DFT results

Calculations on monoclinic AlSc2BN4 [Pm, no. 6] with DFT-PBEsol yield a theoretical energy gap of 0.2 eV.
Calculations on tetragonal ZnCdSe2 [P-4m2, no. 115] with GW (G0W0 from PBE) yield a theoretical energy gap of 1.6 eV. In experiments on ZnCdSe2 (alloy, F-43m), the band gap is 2.1 eV (experimental value quoted from Adachi's 2009 compilation).